Calculated properties

formula	space group	system	functional	remark	result	observed
Co4 Ge4 Ta1 V3	Pm	-	N12	-	volume per atom 13 A^3/atom	-
Cr1 Fe3 Li4 O8	P2/m	-2.4% (001) biaxial strain	r2SCAN	-	lattice parameter a 4.963 Å; b lattice parameter 5.730 Å; c 5.142 Å; D_calc 4.502 g cm⁻³; average nearest-neighbor distance 2.022 Å; d_min(Li–first shell) 2.088 Å	-
Ga1 Hf2 Mn3	R-3m	external pressure of 20 GPa	r2SCAN	-	(V − V_0)/V_0 -8.182 %	-
C1 I2 O1 S1	P21/c	-	HSE06+D3(BJ)	-	calculated bandgap energy 2.9 eV	-
As1 B1 Ga1 P1	R3m	-	WC	-	volume per atom 17 A^3/atom	-
Al1 As1 In2 P2	P3m1	+1.6% (0001) biaxial strain	r2SCAN	-	CBM effective mass 0.09 m_0	-
GeSi5	P-3m1	-1% uniaxial strain along [0001]	GFN1-xTB (tight binding)	-	harmonic average of the effective mass of holes over crystal directions 0.240 m_0; strain energy 0.974 meV/atom; axial stress under uniaxial loading (tensile positive) -1.399 GPa	-
Au1 Ni1 Si2 Zr1	I-4m2	-	PBEsol	-	frequency of the lowest Γ-point optical mode (negative values denote imaginary frequencies) 76.11 1/cm	-
P2 Sc1 Ti3	I4mm	-	PET-OMat-S (machine-learned potential)	-	formation energy from the elements -1.1 eV/atom	-
LiNbO3-type MgTiO3	R3c	+1% biaxial strain in the (0001) plane	r2SCAN	-	harmonic average of the effective mass of holes over crystal directions 2.132 m_0; strain energy 2.471 meV/atom; mean biaxial stress (tension positive) 3.843 GPa	-
Pb5CdSn2Se8	Cm	-	HSE06	-	calculated direct band gap 0.890 eV	-
C12 Mg1	-	isolated sheet	PET-OMat-S (machine-learned potential)	-	formation energy from the elements 0.0 eV/atom	-
XeF2 (xenon difluoride)	I4/mmm	-	rVV10	-	harmonic average of the effective mass of holes over crystal directions 1.400 m_0	-
SiSe2 (silicon diselenide)	P-3m1	-	BEEF-vdW	doubtful: it relaxed to a cell whose proportions differ from the given one's by over 8%	volume per atom 24 A^3/atom	SiSe2 (Ibam): volume 28.25 Å³/atom (diffraction)
Ir5 Pd1	P4/mmm	-	GAM	-	frequency of the lowest Γ-point optical mode (negative values denote imaginary frequencies) 77.00 1/cm	-
MgSn2Se2Te	Fmm2	-	r2SCAN	-	CBM effective mass 0.20 m_0	-
Zr2NiSbP	P63/mmc	+3.6% biaxial strain in the (0001) plane	r2SCAN	-	strain along the (0001) plane normal -4.558 %	-
La1 Mo1 N3	P21/m	+2% (001) biaxial strain	r2SCAN	doubtful	harmonic average of the effective mass of holes over crystal directions 1.085 m_0	-
As1 Ga2 In2 P3	R3m	-	PBEsol	-	formation energy from the elements -0.3 eV/atom	-
Fe2 La1 Pb1	P63/mmc	-	LDA	-	bulk modulus 86 GPa	-
Al3 Co2 Cu4 Pt1	P3m1	-	MACE-MPA-0 (machine-learned potential)	-	frequency of the lowest Γ-point optical mode (negative values denote imaginary frequencies) 67.63 1/cm	-
Hg2 S1 Se2 Te1 Zn2	Amm2	using the Zn2Cd2SSe2Te cell parameters	B1WC	doubtful: the gap is so narrow that the bands may be crossed or inverted	calculated bandgap energy 0.0 eV	-
Ag8 Cu1	P-3m1	-	GFN1-xTB (tight binding)	-	volume per atom 18 A^3/atom	-
Mo2 W5	R-3m	using the Ta2W5 cell parameters	r2SCAN	-	C33 418.7 GPa; C44 150.5 GPa; Voigt-Reuss-Hill Poisson ratio ν_VRH 0.281; isotropic aggregate V_P 5.268 km s⁻¹; transverse elastic wave velocity in the polycrystal 2.909 km s⁻¹; θ_D from elastic constants 379.9 K	-